| Compound | Symmetry | Case | measured | Functional | Remark | Cell volume per atom [Å3/atom] |
|---|---|---|---|---|---|---|
| stannite-type CdCu₂SiTe₄ | - | - | - | MACE-MPA-0+D3(BJ) (machine-learned potential) | - | 27.7 |
| CdSiF6 | R-3 | +2% biaxial strain in the (10-10) plane | - | SevenNet-0 (machine-learned potential) | - | 14.0 |
| SbSeCl | C2/m | +3% biaxial strain in the (100) plane | - | PET-MAD-S 1.6+D3(BJ) (machine-learned potential) | - | 28.2 |
| AgRh₂Sn | Fm-3m | - | - | SCAN | - | 15.9 |
| FrLuS2 | P63/mmc | - | - | PET-MAD-S 1.6+D3(BJ) (machine-learned potential) | - | 28.2 |
| CdO₆Sn₂Zn | R3 | - | - | HISS | - | 11.9 |
| Al₃Ba₂InO₈ | P3 | - | - | MACE-MPA-0 (machine-learned potential) | - | 16.5 |
| BaSe₄W | I4₁/amd | - | - | hybrid DFT (HSE06) | - | 36.9 |
| MoN₄TaW₂ | Pmm2 | - | - | DFT (r2SCAN) | - | 10.3 |
| YSc2Al6 | P6/mmm | - | - | MACE-MPA-0 (machine-learned potential) | - | 19.2 |
| MgNOY | P4/mmm | - | - | MACE-MPA-0 (machine-learned potential) | - | 12.7 |
| RbPbTlBr6 | P312 | +1.5% biaxial strain in the (11-20) plane | - | DFT (r2SCAN) | - | 41.0 |
| LiO₆ScSn₂ | R3 | - | - | DFT (LDA) | - | 11.3 |
| AlAs₂B | P-4m2 | -1.5% biaxial strain in the (001) plane | - | hybrid DFT (HSE06) | - | 17.6 |
| S₂Te₃Zn₅ | Imm2 | - | - | N12 | - | 24.3 |
| Al₂AsGa₂N₃ | Cm | - | - | DFT (PBEsol) | - | 13.5 |
| La2ZnCu3 | Pmm2 | - | - | PET-OMat-S (machine-learned potential) | - | 21.2 |
| Pb₅SSeTe₃ | R3m | - | - | MACE-MPA-0 (machine-learned potential) | doubtful: it relaxed to a cell whose proportions differ from the given one's by over 8% | 42.7 |
| Tl2ZrCl4IBr | Cm | +4.5% biaxial strain in the (001) plane | - | DFT (PBEsol) | - | 32.0 |
| Ti6AlSiC4 | P-6m2 | - | - | PET-MAD-S 1.6 (machine-learned potential) | - | 12.4 |
| Al8P4As3Sb | P3m1 | -1.5% uniaxial strain along [11-20] | - | DFT (PBEsol) | - | 22.1 |
| As₂CsK₂MgRb | R3m | - | - | hybrid DFT (HSE06) | - | 43.2 |
| Cu₂GeLaSn | I4mm | - | - | r2SCAN+SOC | - | 19.9 |
| CuPt₄ | I4/mmm | - | - | BEEF-vdW | - | 15.2 |
| BrCl₃Cs₂F₂Se | Fmm2 | - | - | r2SCAN+D3(BJ)-ATM | - | 29.2 |
| Pd3Au2Sn | P2/m | - | - | r2SCAN+SOC | - | 16.5 |
| wurtzite InP | P63mc | - | InP (F-43m): volume 25.41 Å³/atom (diffraction) | GFN1-xTB (tight binding) | - | 26.7 |
| MoW3 | Immm | -2% biaxial strain in the (010) plane | - | r2SCAN+SOC | - | 15.5 |
| CoCu₇ | Fmmm | - | - | MACE-MPA-0 (machine-learned potential) | - | 11.9 |
| GeO₄Zr | I4₁/amd | -0.5% biaxial strain in the (001) plane | unstrained GeO4Zr (I41/a): volume 10.41 Å³/atom (diffraction) | DFT (r2SCAN) | - | 11.7 |
| ZnNi | R-3m | - | ZnNi (Pm-3m): volume 12.30 Å³/atom (diffraction) | vdW-DF-C09 | - | 12.2 |
| ZrTiPbO2 | Cmcm | - | - | hybrid DFT (HSE06) | - | 16.0 |